{"compound": "rhombohedral CSi3", "space_group": "R3m, no. 160", "method": "r2SCAN", "cell volume per atom [Å³/atom]": 14.6}
{"compound": "A15 trivanadium silicide", "space_group": "Pm-3n, no. 223", "system": "under an applied pressure of 9 GPa", "method": "PET-OMat-S (machine-learned potential)", "cell volume per atom [Å³/atom]": 12.4, "measured": "V3Si (Pm-3n) at ambient pressure: volume 13.03 Å³/atom (diffraction)"}
{"compound": "K2PtCl6-type Rb2WCl6", "method": "LDA", "cell volume per atom [Å³/atom]": 23.5, "measured": "volume 27.42 Å³/atom (293 K, diffraction)"}
{"compound": "Cr3Si", "space_group": "Pm-3n", "method": "r2SCAN", "cell volume per atom [Å³/atom]": 11.2, "measured": "volume 11.81 Å³/atom (diffraction)"}